At the DFT-HSE06 level, the (010) Y2CuAl3 surface (space group Cm) (4.4 Å thick film) shows a computed energy band gap of 0.00 eV.

At the DFT-PBEsol level, the (11-20) MgCo4Ga3 surface (space group R-3m) (8.1 Å thick film) shows a computed energy band gap of 0.00 eV.

At the DFT-r2SCAN level, Hf2ZrPdNiCuAl3 (space group Pm) shows a computed energy band gap of 0.00 eV.

According to HISS, a slab model of the (001) surface of Zr2C (thickness ≈ 9 Å, Ti substituted for the outermost Zr) has a computed energy band gap of 0.00 eV.

At the DFT (LDA) level, Mn3Ir (space group Pm-3m) shows a computed energy band gap of 0.00 eV. As measured, Mn3Ir (L12 (AuCu3 type), Pm-3m) has a band gap of 0 eV (metallic, no gap).

At the DFT-HSE06 level, LiAuHg4In2S8 (space group Pm) shows a computed energy band gap of 1.67 eV.

At the HISS level, the (110) RbTlS surface (space group C2/m) (16.8 Å thick film) shows a computed energy band gap of 2.07 eV.

According to DFT-PBEsol, Ac4CuAg3O4SeS3 (space group Cm) has a computed energy band gap of 1.12 eV.

At the DFT-HSE06 level, a slab model of the (001) surface of CeTeCl (thickness ≈ 8 Å, Se substituted for the outermost Te) (remark: doubtful) shows a computed energy band gap of 2.16 eV.

According to DFT (LDA), CuIrRu8Ni6 (space group C2/m) has a computed energy band gap of 0.00 eV.

According to DFT-r2SCAN, the (110) AgAlO2 surface (space group I-42d) (7.0 Å thick film) has a computed energy band gap of 1.72 eV. As measured, AgAlO2 (Pna21) has an optical gap of 2.8 eV (give or take 0.1, at an unstated temperature, by diffuse reflectance, on a powder).

At the DFT-HSE06 level, the (11-20) CdZn3Te4 surface (space group R3m) (10.9 Å thick film) shows a computed energy band gap of 2.39 eV.

According to DFT-HSE06, a slab model of the (001) surface of YS (film thickness ~11 Å) has a computed energy band gap of 0.00 eV.

According to DFT-r2SCAN, La6TiNbBi10 (space group P-31m) has a computed energy band gap of 0.00 eV.

According to DFT-r2SCAN, Nb5Mo3 (space group P4/mmm) has a computed energy band gap of 0.00 eV.

At the DFT-HSE06 level, NbMnNiGa (space group F-43m) shows a computed energy band gap of 0.00 eV.

According to DFT-PBEsol, La2Ir2Ga3 (space group C2/m) has a computed energy band gap of 0.00 eV.

According to rVV10, ScSb5Se6Te3 (space group Cm) has a computed energy band gap of 0.48 eV.

According to HISS, the (11-20) Rb2AgRhCl6 surface (space group P-3m1) (10.4 Å thick film) has a computed energy band gap of 3.25 eV.

At the BEEF-vdW level, the (100) Sc2ZrIn surface (space group I4/mmm) (10.9 Å thick film) shows a computed energy band gap of 0.00 eV.

At the DFT-r2SCAN level, the (001) Y2Zr2N3 surface (space group C2/m) (5.5 Å thick film) shows a computed energy band gap of 0.00 eV.

At the DFT-HSE06 level, the (100) In4GaAs4Sb surface (space group Imm2) (8.6 Å thick film) shows a computed energy band gap of 1.20 eV.

At the HISS+SOC level, the (100) YNi4Sb2 surface (space group P4_2/mnm) (11.1 Å thick film) shows a computed energy band gap of 0.00 eV.

At the DFT-r2SCAN level, SiP (space group R3m) shows a computed energy band gap of 0.68 eV. Experiment gives SiP (Cmc21) a band gap of 1.71 eV.